DFT results

compound & space group & case & functional & remark & enthalpy of formation [eV/atom] & experiment \\
\hline
intermetallic Au$_5$In & R32, rhombohedral & - & rMS-RPBEl & - & -0.10 & - \\
HfPtSe$_2$Te$_2$ & C2/m, monoclinic & - & rev-vdW-DF2 & - & -0.66 & - \\
calcium cobalt palladium germanide CaCoPdGe$_2$ & I$\bar{4}$m2, tetragonal & - & SCAN+rVV10 & doubtful: it includes the strain energy of another functional's geometry & -0.64 & - \\
vanadium arsenide VAs & I4$_1$md, tetragonal & - & r2SCAN+rVV10 & - & -0.55 & - \\
ZrNbFe2Ir2Ga2 & P-4m2 & - & DFT (PBEsol) & - & -0.47 & - \\
intermetallic Fe$_2$Ni$_3$Cu & P4/mmm, tetragonal & - & SevenNet-0 (machine-learned potential) & - & 0.01 & - \\
K2RuH6 & P-3m1 & - & DFT (PBEsol) & - & -0.01 & - \\
intermetallic MgHf$_4$Co$_5$ & P4/mmm, tetragonal & - & LAK & doubtful: it includes the strain energy of another functional's geometry & -0.04 & - \\
intermetallic Au$_9$Zn$_2$Cu & Cmmm, orthorhombic & - & vdW-DF2 & doubtful: it includes the strain energy of another functional's geometry & 0.07 & - \\
SnIn6Te10 & R-3m & - & SG4 & doubtful: it includes the strain energy of another functional's geometry & -0.22 & - \\
cesium lutetium scandium sulfide Cs$_2$LuScS$_4$ & R$\bar{3}$m, rhombohedral & - & SevenNet-0 (machine-learned potential) & - & -1.76 & - \\
RhPt5Al4 & P4/mmm & - & SOGGA & doubtful: it includes the strain energy of another functional's geometry & -0.75 & - \\
Ga$_7$AlP$_4$As$_4$ & R3m, rhombohedral & - & r2SCAN meta-GGA & - & -0.50 & - \\
La$_2$Co$_2$SiGeP$_2$ & P2$_1$/m, monoclinic & spins ferromagnetic & DFT (PBEsol) & - & -0.89 & - \\
intermetallic Ni$_5$Ag$_2$Sn & I4/mmm, tetragonal & - & r2SCAN meta-GGA & doubtful: it includes the strain energy of another functional's geometry & 0.11 & - \\
rock-salt ScP & Fm$\bar{3}$m, cubic & - & r2SCAN meta-GGA & - & -1.70 & formation enthalpy = -343 kJ/mol, or -1.78 eV/atom (298 K, Knudsen effusion at 1767-2209 K) \\